DFT results

According to r²SCAN+rVV10, KInI2 in P4/mmm has a mean atomic volume of 42 A^3/atom.

At the DFT (r2SCAN) level, Sn5Pt5Ta4 in #82 shows a mean atomic volume of 21 A^3/atom.

According to DFT (r2SCAN), ZnK2CsF6 in #14 has a mean atomic volume of 18 A^3/atom.

According to r²SCAN+rVV10, Np2AuI8 in #2 has a mean atomic volume of 42 A^3/atom.

At the DFT (r2SCAN) level, PdMgSr in #62 shows a mean atomic volume of 25 A^3/atom.

According to r²SCAN+rVV10, MgK3Br5 in #140 has a mean atomic volume of 32 A^3/atom.

At the r²SCAN+U level, NiRhCm2O6 in P21/c shows a mean atomic volume of 12 A^3/atom.

According to r²SCAN+rVV10, PdK2TeS in #44 has a mean atomic volume of 28 A^3/atom.

At the DFT (r2SCAN) level, Ga4ZnPt2 in #166 shows a mean atomic volume of 18 A^3/atom.

At the DFT (r2SCAN) level, Np2K3O5F2 in #139 shows a mean atomic volume of 17 A^3/atom.

According to DFT (r2SCAN), Rh12CoMn3 in #123 has a mean atomic volume of 14 A^3/atom.

According to DFT (r2SCAN), Eu3Si2S8 in R-3c has a mean atomic volume of 24 A^3/atom.

At the DFT (r2SCAN) level, Ba4Pt2Au5 in P2/m shows a mean atomic volume of 29 A^3/atom.

At the DFT (r2SCAN) level, TiThAsO in #129 shows a mean atomic volume of 18 A^3/atom.

According to DFT (r2SCAN), RaCaBO3F in #8 has a mean atomic volume of 15 A^3/atom.

According to r²SCAN+rVV10, BaAg2GeSe2S2 in C2 has a mean atomic volume of 25 A^3/atom.

At the r²SCAN+rVV10 level, RbCuSb2Cl8 in P-1 shows a mean atomic volume of 29 A^3/atom.

According to DFT (r2SCAN), AlLiGeS4 in #82 has a mean atomic volume of 21 A^3/atom.

According to DFT (r2SCAN), PdCaSi3 in #107 has a mean atomic volume of 18 A^3/atom.

At the DFT (r2SCAN) level, SnIrLa in #189 shows a mean atomic volume of 23 A^3/atom.

According to r²SCAN+rVV10, ZrTeSe4 in #10 has a mean atomic volume of 27 A^3/atom.

At the r²SCAN+rVV10 level, iron(II) telluride in #67 shows a mean atomic volume of 25 A^3/atom. In experiments on FeTe (P63/mmc), the volume is 17.67 Å³/atom (diffraction).

According to DFT (r2SCAN), TlCdZrMg in #47 has a mean atomic volume of 22 A^3/atom.

At the r²SCAN+U level, VB4O7 in Cmcm shows a mean atomic volume of 8 A^3/atom.

According to r²SCAN+rVV10, CrBaKS4 in #11 has a mean atomic volume of 26 A^3/atom.

At the r²SCAN+U+rVV10 level, Cu2AsF6 in #15 shows a mean atomic volume of 13 A^3/atom.

According to DFT (r2SCAN), Sc3AgRb2F12 in #166 has a mean atomic volume of 17 A^3/atom.

According to DFT (r2SCAN), PuCe3O8 in #166 has a mean atomic volume of 13 A^3/atom.

According to r²SCAN+rVV10, SnLa4PSe2 in #10 has a mean atomic volume of 30 A^3/atom.

At the DFT (r2SCAN) level, FeSc2 in #2 shows a mean atomic volume of 20 A^3/atom.

According to DFT (r2SCAN), SnTiHfC in #186 has a mean atomic volume of 16 A^3/atom.

At the DFT (r2SCAN) level, Ag5Cl2F5 in #2 shows a mean atomic volume of 17 A^3/atom.